First-principles data

compound	space group	case	method	remark	result	observed
Ti2Pd3In	#164	Au_Pd (next to 1 In, 6 Pd and 7 Ti), 1-in-18 replacement	BEEF-vdW	-	ΔE_sub 0.40 eV	-
Cu3InTiSe4	P-43m	-	DFT-r2SCAN	-	formation energy per atom -0.52 eV per atom	-
Zr2N2Se	#194	-	DFT-r2SCAN	-	calculated bandgap 0.67 eV	-
MoSeTe	#44	sheet, 2 layers thick	DFT (LDA)	-	E_vac − E_CBM 4.21 eV	-
Ti2TaRu6Al3	P-3m1	(10-10) surface, 11.1 Å film	DFT-PBEsol	-	DOS near EF (about ±0.2 eV) 0.482 states/eV per atom	-
TiIrPt2	#123	Au_Pt, 1-in-16 replacement	DFT-r2SCAN	-	length of lattice vector a 3.865 Å; unit-cell parameter c 3.964 Å; average distance from the dopant site to its 12 nearest neighbors 2.781 Å; lattice volume change on a per-atom basis 0.475 %	-
CoCl3	R-3	sheet, 2 layers	r2SCAN+rVV10	-	directionally averaged hole effective mass (harmonic mean) 3.279 m₀	-
Ti5AuIn4	#123	(101) surface, 11.7 Å slab	DFT-r2SCAN	-	avg. NN distance rNN 2.825 Å; film thickness (nucleus to nucleus) 10.92 Å; smallest interatomic separation 2.586 Å	-
Li2TlCl3	#71	(010) surface, 5.1 Å slab	DFT-r2SCAN	-	IP 7.17 eV	-
wolframite-type MgMoO4	P2/c	(110) surface, 10.9 Å film	SevenNet-l3i5 (machine-learned potential)	-	surface energy 0.59 J/m2	-
ordered InP0.6Sb0.4	#5	-	DD-RSH-CAM	-	calculated maximum bandgap in the neighbourhood of the Fermi energy 0.709 eV; calculated energy separation between the highest filled and lowest empty states 0.709 eV	-
Cs2RbNbOF5	#107	-	DFT-r2SCAN	-	length of lattice vector a 6.674 Å; unit-cell parameter c 9.358 Å; ρ_calc 4.424 g/cc; avg. NN distance rNN 2.310 Å; smallest interatomic separation 1.781 Å	-
TiCoGa2	-	(001) film, about 9 Å thick (on the ordered crystal's own axes), with Al for the outermost Ga	DFT-PBEsol	-	DOS near EF (about ±0.2 eV) 0.475 states/eV per atom	-
β-LaYbS3	-	-	DFT-PBEsol	doubtful: two programs disagree under PBEsol	cell volume per atom 22.9 Å3/atom	volume = 23.58 Å³/atom (diffraction)
Y3AuAl3Ge2	P-62m	(10-10) surface, 18.1 Å film	BEEF-vdW	-	work function Φ 3.15 eV	-
Mn2Ge	-	(10-10) film, approximately 14 Å thick, with Ni on the outermost Mn sites	DFT-r2SCAN	doubtful	work function Φ 4.87 eV	-